HISS+SOC gives orthorhombic Ga3In3SbAs5 (Pmm2) a calculated direct gap E_g,dir of 0.660 eV and an orientationally averaged effective hole mass (harmonic average) of 0.101 m0. r²SCAN predicts that rhombohedral Ge2SiN4 (R3m) (remark: without LO-TO splitting) has a highest-frequency Γ mode without LO–TO splitting of 908 cm⁻¹. optB88-vdW gives monoclinic Pd3Pt6ScY2 (C2/m) (ε_biax = +1.5% in the (010) plane) a cell volume per atom of 17.4 Å³ per atom. When unstrained GeO2 (P42/mnm) is measured, the volume is 9.26 Å³/atom (diffraction). r²SCAN gives rutile GeO2 (P42/mnm) (+2% biaxial strain in the (110) plane) a cell volume per atom of 9.7 Å³ per atom. HISS predicts that ScRhPt2 (P4/mmm) (-1% uniaxial strain along [100]) has a cell volume per atom of 15.1 Å³ per atom. HSE06 gives orthorhombic ordered Sn0.5Ge0.5O2 (Pmmm) (uniaxial strain ∥ [100]: +3%) a calculated VBM–CBM gap of 2.56 eV. HSE06 predicts that Nb5Mo3 (P4/mmm) (at 4.5 GPa) has a calculated VBM–CBM gap of 0.00 eV. rSCAN predicts that MgMnPt2 (Pmmm) (at 1.5 GPa) has a net magnetic moment μ of 0.00 Bohr magnetons per atom. r²SCAN gives NbIrZn (P-6m2) a lowest zone-centre optic mode frequency (negative when imaginary) of 53.90 cm⁻¹. GFN1-xTB (tight binding) predicts that orthorhombic ordered In0.25Ga0.75As (Amm2) has a highest zone-center phonon frequency of the computed cell of 249.2 cm⁻¹ and an energy of mixing ΔE_mix (reference states: InAs and GaAs, both in space group P42/mnm) of -126.4 meV/atom. HSE06 predicts that monoclinic Ag2IrRuLa4 (Pm) has a calculated VBM–CBM gap of 0.00 eV. SevenNet-0 (machine-learned potential) gives Mg2CoSn (P63/mmc) (-1% uniaxial strain along [11-20]) a cell volume per atom of 18.1 Å³ per atom. PBEsol predicts that tetragonal Y4NS3 (I4/mmm) has a cell volume per atom of 19.0 Å³ per atom. PET-MAD-S 1.6 (machine-learned potential) gives rhombohedral Ga2Al2PBi3 (R3m) a lowest zone-centre optic mode frequency (negative when imaginary) of 32.57 cm⁻¹. PBEsol predicts that tetragonal GaRu2Ti3 (P4/mmm) (fixed Ti3Fe2Ga cell) (remark: without LO-TO splitting) has a highest-frequency Γ mode without LO–TO splitting of 356 cm⁻¹. rev-vdW-DF2 predicts that hexagonal BiHAt2 (P63/mmc) has a ΔH_f of -0.08 eV atom⁻¹. HSE06 predicts that cubic ZnAgAuHf (F-43m) has a calculated VBM–CBM gap of 0.00 eV. MACE-MPA-0 (machine-learned potential) predicts that rhombohedral AlGa3PSb3 (R3m) (remark: without LO-TO splitting) has a highest-frequency Γ mode without LO–TO splitting of 399 cm⁻¹. vdW-DF2 predicts that Ti5Pt3 (P4/mmm) has a ΔH_f of -0.70 eV atom⁻¹. HISS predicts that trigonal MoNb2TaP4 (P3m1) has a calculated VBM–CBM gap of 0.00 eV. HSE06 gives cubic Cu4PdHf (F-43m) a density of states N(E) averaged over approximately E_F ± 0.2 eV of 0.363 states/eV per atom. PBEsol gives Mg2Cd2HgTe5 (Imm2) (+1.6% biaxial strain in the (100) plane) a calculated direct gap E_g,dir of 0.822 eV. PBEsol predicts that MgCdZn2Se4 (I-42m) (remark: doubtful) has an ε_s of 9.7. LDA gives Li2ThGeSe2S2 (P2/m) a conduction-band effective mass of 0.57 m0.